DFT results

| crystal | space group | case | measured | theory | cell volume per atom [A^3/atom] |
|---|---|---|---|---|---|
| fcc calcium metal | Fm-3m | - | volume = 43.34 Å³/atom (diffraction) | PBEsol | 40.7 |
| antifluorite dimagnesium stannide | - | - | volume = 25.80 Å³/atom (diffraction) | optB88-vdW | 26.3 |
| orthorhombic As₃Co₃Ni₂Sr | Cmcm | - | - | PBE | 15.0 |
| trigonal Al₂Ga₂La | P-3m1 | - | - | SevenNet-l3i5 (machine-learned potential) | 23.2 |
| tetragonal tantalum dioxide fluoride (TaO₂F) | P4₂/mmc | - | - | PET-MAD-S 1.6 (machine-learned potential) | 15.0 |
| monoclinic LuO₇ScSi₂ | C2 | -0.75% uniaxial strain along [100] | - | PBE | 12.2 |
| orthorhombic HfO₅W | Pmn2₁ | - | - | r2SCAN | 14.2 |
| orthorhombic Al₈Co₄NiPt₂Ti | Imm2 | - | - | PET-MAD-S 1.6 (machine-learned potential) | 12.9 |
| orthorhombic Al₃Cu₂ | Immm | +0.8% uniaxial strain along [100] | - | PBEsol | 13.8 |
| orthorhombic MnPd₂ | Pnma | +0.5% uniaxial strain along [001] | - | PBEsol | 14.2 |
| triclinic Al₂GaInN₆Sc₂ | P1 | - | - | PBEsol | 10.3 |
| rhombohedral HgSeSnTe | R3m | - | - | LDA | 30.0 |
| Co4GeSi3 | R3 | +1% uniaxial strain along [11-20] | - | PBEsol | 11.0 |
| In6Te3Se2S | Cm | - | - | PBE+D3(BJ) | 31.7 |
| monoclinic Bi₂Sb₂Se₃Te₃ | Cm | -1.5% biaxial strain in the (001) plane | - | PET-MAD-S 1.6+D3(BJ) (machine-learned potential) | 30.4 |
| lonsdaleite germanium | - | - | Ge (Fd-3m): volume = 22.63 Å³/atom (diffraction) | PBE | 24.0 |
| monoclinic InN₂Sc | C2/m | - | - | PET-OMAD-S (machine-learned potential) | 11.9 |
| elpasolite cesium lithium yttrium chloride | - | - | volume = 28.82 Å³/atom (diffraction) | PBEsol | 27.7 |
| monoclinic CdGe₂O₇Sn | C2 | -0.8% biaxial strain in the (001) plane | - | PBEsol | 12.9 |
| CsCl-type caesium iodide | Pm-3m | - | volume = 47.62 Å³/atom (diffraction) | SevenNet-l3i5 (machine-learned potential) | 51.0 |
| monoclinic Ge₃SSe₃Sn | Pm | at 4 GPa | - | rev-vdW-DF2 | 21.6 |
| tetragonal BaP₂Ru₂ | I4/mmm | - | - | revPBE | 20.5 |
| GeSi3O8 | P3 | - | - | PET-OMAD-S (machine-learned potential) | 16.3 |
| tetragonal BiNaO₆Sn₂ | P4mm | at 1.5 GPa | - | r2SCAN | 13.4 |
| trigonal Ga₄S₃Se | P3m1 | - | - | PBE+D3(BJ) | 22.2 |
| tetragonal O₆Pb₂SnTi | P4/mmm | - | - | PBEsol | 12.8 |
| AlGaN2 | P3m1 | - | - | PBEsol | 10.9 |
| rhombohedral AsClMg₂ | R3m | - | - | LAK | 26.8 |
| B2 AgMg | Pm-3m | - | volume = 18.16 Å³/atom (diffraction) | SevenNet-l3i5 (machine-learned potential) | 18.6 |
| WRuIrCo | Pmmm | - | - | PBEsol | 13.2 |
| SbIn2P3 | P-6m2 | - | - | PET-OMAD-S (machine-learned potential) | 21.1 |
| monoclinic O₂SnZn | Pm | - | - | r2SCAN | 15.1 |